Computed values

## NiAs-type niobium(II) sulfide
r²SCAN results
unit cell dimension a: 3.297 Å
c: 6.633 Å
calculated density: 6.647 g/cm^3
⟨dNN⟩: 2.524 Å
d_min(S–first shell): 2.524 Å
longest S–X distance (X = first-shell neighbor): 2.524 Å
lab value: a = 3.33, c = 6.39 Å (NiAs type)

## GaVO4 (Cmcm), +1.5% uniaxial strain along [100]
HSE06 results
unit cell dimension a: 5.652 Å
unit cell dimension b: 8.173 Å
c: 6.037 Å
calculated density: 4.398 g/cm^3
⟨dNN⟩: 1.743 Å
d_min(O–first shell): 1.640 Å

## Ag2Pb3 (No. 194)
PBEsol results
remark: doubtful: the k-mesh, or the interpolation on it, may be too coarse
unit cell dimension a: 4.654 Å
c: 13.95 Å

## HgCN2 (P21/c)
r2SCAN+rVV10 results
unit cell dimension a: 5.473 Å
unit cell dimension b: 7.031 Å
c: 6.705 Å
calculated density: 6.631 g/cm^3
⟨dNN⟩: 1.443 Å
β (conventional cell): 110.9 degrees
lab value: a = 5.552 Å (diffraction by Liu et al., on the paper's own axes)

## Hf5Tl2N3 (R-3m)
r²SCAN results
unit cell dimension a: 3.222 Å
c: 52.51 Å
calculated density: 14.18 g/cm^3
⟨dNN⟩: 2.418 Å

## C10H10O2S2 (No. 15), biaxially strained by -1.5% in the (010) plane
HSE06+D3 results
unit cell dimension a: 21.97 Å
unit cell dimension b: 5.394 Å
c: 9.005 Å
calculated density: 1.507 g/cm^3
⟨dNN⟩: 1.180 Å
d_min(O–first shell): 1.351 Å
lab value: C10H10O2S2 (C2/c): a = 22.175, b = 5.392, c = 9.083 Å (single crystal, 153 K, single-crystal X-ray diffraction, on the paper's own axes)

## ScTe2 (Immm), +1.5% uniaxial strain along [010]
r²SCAN results
unit cell dimension a: 3.984 Å
unit cell dimension b: 6.057 Å
c: 13.82 Å
calculated density: 5.979 g/cm^3
⟨dNN⟩: 2.922 Å
d_min(Sc–first shell): 2.889 Å

## Tl2CuCl2Br2 (No. 139), biaxially strained by +1% in the (110) plane
r²SCAN results
unit cell dimension a: 4.870 Å
c: 16.43 Å
calculated density: 5.995 g/cm^3
⟨dNN⟩: 2.732 Å
d_min(Cu–first shell): 2.435 Å
longest Cu–X distance (X = first-shell neighbor): 2.582 Å